First-principles data

compound & space group & case & method & calculated band gap [eV] & experiment \\
\hline
trigonal Hg$_6$Mg$_2$S$_5$Se$_3$ & P3m1 & (11$\bar{2}$0) in-plane biaxial strain of +1.2% & HSE06 & 0.3 & - \\
monoclinic Cu$_3$NiPd & C2/c & using the PdAuCu$_3$ cell parameters & HSE12 & 0.0 & - \\
triclinic Na$_2$HPSe$_4$ & P1 & using the Cu$_2$HPSe$_4$ cell parameters & r2SCAN & 1.8 & - \\
tetragonal HgBeSi$_2$As$_4$ & I$\bar{4}$ & - & SCAN & 1.3 & - \\
trigonal RhScBaO$_6$ & P$\bar{3}$1c & (0001) plane strained biaxially by -3%, remaining dimensions unchanged & PBEsol & 0.0 & - \\
monoclinic Ti$_2$I$_5$Br & Cm & - & HSE06 & 2.1 & - \\
tetragonal BeHg$_2$STe$_2$ & I$\bar{4}$m2 & - & HSE12 & 1.2 & - \\
tetragonal Al$_2$CoTi & P4/mmm & - & HSE06 & 0.0 & - \\
tetragonal Ag$_8$Ta & I4/mmm & (001) in-plane biaxial strain of +0.8% & HSE06 & 0.0 & - \\
orthorhombic InSc$_3$S$_6$ & Cmc2$_1$ & - & HSE06 & 2.7 & - \\
rhombohedral Al$_5$B$_2$P$_2$As$_5$ & R3m & - & PBEsol & 0.3 & - \\
trigonal CrSCl & P3m1 & under 2 GPa pressure & SCAN0 & 4.0 & - \\
In2Al2NAs3 & Amm2 & +6.75% shear strain between [100] and [001] & SCAN & 0.0 & - \\
rhombohedral Al$_7$As$_3$Sb$_4$ & R3m & - & MGGAC & 1.5 & - \\
monoclinic C$_4$H$_6$O$_2$ & P2$_1$/c & under 6 GPa pressure & GW (G0W0@PBE) & 7.9 & - \\
cubic Zn$_2$AgHf & Fm$\bar{3}$m & using the LaAgZn$_2$ cell parameters & vdW-DF-cx & 0.0 & - \\
tetragonal B$_4$N$_2$AsSb & P$\bar{4}$m2 & - & HSE06 & 0.0 & - \\
MgCu2SiSe4 & Pmn21 & +0.5% uniaxial strain along [010] & PBEsol & 0.9 & - \\
monoclinic FeNbTa$_4$ & C2/m & - & HSE06 & 0.0 & - \\
cubic inverse perovskite Ca$_3$GeO & - & under 3 GPa pressure & LAK & 0.2 & Ca3GeO (Imma): optical gap = 0.8 eV (from a Tauc plot for a direct gap, at room temperature, by diffuse reflectance, on a pressed powder) \\
tetragonal Al$_3$Ni$_2$Nb & P4/mmm & - & HSE06 & 0.0 & - \\
Ga5Al3Sb5As3 & Pm & - & HSE06 & 0.4 & - \\
orthorhombic Sn$_2$Ba$_3$O$_7$ & Cmmm & (100) plane strained biaxially by -2.4%, remaining dimensions unchanged & mBEEF & 2.7 & - \\
monoclinic V$_2$CaO$_6$ & C2/m & - & B3LYP & 4.2 & - \\